| formula | space group | case | experiment | functional | remark | result |
|---|---|---|---|---|---|---|
| KNbO3 | #38 | +3% [001]/[010] shear strain | - | PBE0@PBE | - | calculated direct gap E_g,dir 5.434 eV |
| Sn2GeSi3N8 | #6 | +2.25% biaxial strain parallel to (001), zero out-of-plane strain | - | revPBE+D3(BJ) | - | calculated band gap E_g 1.9 eV |
| FeCrSi2 | #4 | uniaxial strain ε = -1.5% along [100] | - | rSCAN | - | magnetic moment 0.5 μ_B/atom |
| VMnZn6 | P4/mmm | -2.4% biaxial strain in the (001) plane, other dimensions held | - | DFT (PBEsol) | - | mean nearest-neighbor separation 2.590 angstrom; smallest first-neighbour distance of manganese 2.586 angstrom; maximum first-shell Mn–neighbour separation r_max 2.603 angstrom |
| HfZrN2 | P4/mmm | - | - | DFT (PBEsol) | without LO-TO splitting | highest-frequency Γ mode without LO–TO splitting 520 cm^-1 |
| WTi3O8 | #12 | - | - | DFT (PBEsol) | - | DOS near E_F (about ±0.4 eV) 0.516 states/eV per atom; degree of spin polarisation around E_F 11.16 %; largest local magnetic moment (spin contribution) 0.145 Bohr magnetons |
| Hf2TiS3Se3 | #156 | ε_biax = -2.4% in the (0001) plane | - | PBE+D3(BJ) | - | unit cell dimension a 3.505 angstrom; cell length c 17.70 angstrom; D_calc 6.508 g/cm3; mean nearest-neighbor separation 2.523 angstrom; smallest first-neighbour distance of titanium 2.417 angstrom; maximum first-shell Ti–neighbour separation r_max 2.576 angstrom |
| InS | - | sheet, -1% biaxial strain in its plane | - | PW91 | - | m_e* 0.41 mₑ |
| cubic perovskite SrCoO3 | Pm-3m | - | saturation moment per atom 0.5 μB (cubic perovskite) | DFT (PBEsol) | - | magnetic moment 0.5 μ_B/atom |
| Sc3GaN4 | #166 | - | - | DFT (PBEsol) | - | E_form -1.6 eV per atom |
| Pt2HgSe3 | P-3m1 | - | Pt2HgSe3 (C2/m): volume 23.82 Å³/atom (diffraction) | DFT (LDA) | - | volume 20 Å³ per atom |
| YScV2Si4S4 | #107 | ε_biax = +1.6% in the (001) plane | - | DFT (r2SCAN) | - | calculated band gap E_g 0.0 eV |
| ZrTiN2O | #8 | - | - | DFT (PBEsol) | - | reciprocal of the direction-averaged inverse hole effective mass 0.857 mₑ |
| Sr2NbPbO6 | #123 | - | - | DFT (PBEsol) | - | total density of states (TDOS) at E_F 0.088 states/eV per atom |
| MoSSe | - | free-standing 2D crystal, biaxial in-plane strain ε = +0.5% | - | HSE06@PBE | doubtful | CBM depth below vacuum 4.2 eV |
| Zr3Ti2N5 | #12 | - | - | MACE-MPA-0 (machine-learned potential) | without LO-TO splitting | highest-frequency Γ mode without LO–TO splitting 550 cm^-1 |